[MACE-MPA-0 (machine-learned potential)] ScKBr4(010) (#65), t_film = 21.2 Å: surface energy = 0.01 J/m²
[PBE+D3(BJ)] CuH (P63mc), neutral O interstitial, 48-atom cell, Cu-rich (remark: doubtful: it includes the strain energy of another functional's geometry): defect formation energy = -0.79 eV
[MACE-MPA-0 (machine-learned potential)] ZrSeTe (#156), neutral Se vacancy, 27-atom cell, chemical potentials of the pure elements (remark: doubtful: it includes the strain energy of another functional's geometry): defect formation energy = 2.52 eV
[PBE] Si3C(11-20) (#160), t_film = 3.4 Å: ionization potential = 5.02 eV
[LDA] MoHfS3Te (#156), neutral Te vacancy, periodic cell with 24 atoms (remark: doubtful): density of states within about 0.4 eV of the Fermi level = 0.415 states/eV per atom
[PBE+D4] Au3AgMg4 (#229): energy of formation = -0.44 eV per atom
[PBEsol] Y3Sc2InN6 (P2/m), neutral Y vacancy (site 1 of 2), 24-atom cell: mean outward shift of the defect site's first shell of neighbours = 0.114 Å, largest shift of a host atom = 0.137 Å
[PET-OMAD-S+D3(BJ) (machine-learned potential)] Sb4SeS2Te3 (P1): volume = 26.4 Å³ per atom
[LDA] ordered Na0.5Li0.5GeSiN3 (#8): hole mass (harmonic mean over directions) = 1.619 m_e, energy of mixing from NaGeSiN3 and LiGeSiN3 in the Cm structure = 34.44 meV/atom
[PBE] Ga2InSb3(010) (#44), t_film = 20.2 Å: surface energy = 0.43 J/m²
[LDA] Sn2ZnNi(11-20) (#164), t_film = 8.3 Å: work function = 4.70 eV
[PBE] epsilon-manganese metal(0001), t_film = 16.1 Å (remark: doubtful): surface energy = 2.66 J/m²
[PBEsol] rock salt titanium monocarbide, substitutional Hf impurity at the Ti site, 1 of 16 replaced: lattice constant a = 4.317 Å, mean distance from the doped site to its 6 nearest neighbours = 2.207 Å, change in volume per atom = 1.616 %
[r²SCAN] ordered RbBSe1.25S1.75 (#1): mean electron mass = 1.30 electron masses
[PBEsol] HfNF (F-43m), (110) surface, 12.7 Å film: electron affinity = 1.84 eV
[HSE06@PBE] Ga5InP6(010) (#8), t_film = 17.5 Å: calculated band gap = 1.66 eV
[revPBE] ScHf3 (P63/mmc), (0001) surface, 5.0 Å film: density of states within about 0.2 eV of the Fermi level = 1.772 states/eV per atom
[LDA] ordered Hf0.25Ti0.75NCl (#35): mean electron mass = 0.38 electron masses
[PET-OMAD-S (machine-learned potential)] InGaPAs (R3m), neutral P vacancy, 28-atom cell, from the pure elements: defect formation energy = 2.05 eV
[SevenNet-0 (machine-learned potential)] ScInN2 (P2/m), O substituting for N (site 3 of 4), 1 in 12: substitution energy = -2.10 eV
[SevenNet-0 (machine-learned potential)] YGe2TaO8 (I-4): volume = 10.9 Å³ per atom
[optB86b-vdW] Al9Co7 (#221), neutral Al on the Co site (site 2 of 3), Co-rich case, periodic cell with 32 atoms (remark: doubtful: it includes the strain energy of another functional's geometry): defect formation energy = 2.44 eV
[PBE+D3(BJ)] ordered In0.5Ga0.5Te (#6), substitutional Cd impurity at the In site (site 1 of 3), 8.33% Cd-doped: density of states within about 0.4 eV of the Fermi level = 0.370 states/eV per atom
[optB88-vdW] BaGa2As2 (P21/c), (010) surface, 20.2 Å film (remark: doubtful: it includes the strain energy of another functional's geometry): surface energy = 0.91 J/m²
[MACE-MPA-0 (machine-learned potential)] Ga3N2As (#44): volume = 15.0 Å³ per atom
[PBE] AlGa5SbAs5 (#3): energy of mixing from Ga5AlSb6 and Ga5AlAs6 in the C222 structure = 11.60 meV/atom
[MACE-MPA-0 (machine-learned potential)] ordered Sr0.25Ca0.75Mg2 (#156): transverse speed of sound in a polycrystal = 3.015 km/s, elastic Debye temperature = 323.9 K
[SevenNet-l3i5 (machine-learned potential)] Cs2PbSnI5Br (Pmmm): bulk modulus = 19 GPa
[LDA] CaMnSi (P4/nmm), (100) surface, 3.9 Å film: net moment = 0.93 μB per atom
[LDA] WNbGe2Si2, (100) thin film, ~12 Å thick, indexed on the ordered crystal's axes, outermost Ge replaced by V: work function = 4.26 eV
[SevenNet-l3i5+D3(BJ) (machine-learned potential)] zirconium oxide (ZrO2) (#29), (100) surface, t_film = 10.5 Å: surface energy = 1.51 J/m² [measured: ZrO2 (monoclinic, P21/c): mean surface energy = 3.4 J/m² (surface enthalpy, anhydrous surface, averaged over facets, calorimetry on nanoparticles)]
[PBEsol] zinc blende gallium(III) nitride (#216): bulk modulus = 188 GPa [measured: GaN (P63mc): bulk modulus = 210 GPa (isotropic average of measured elastic constants)]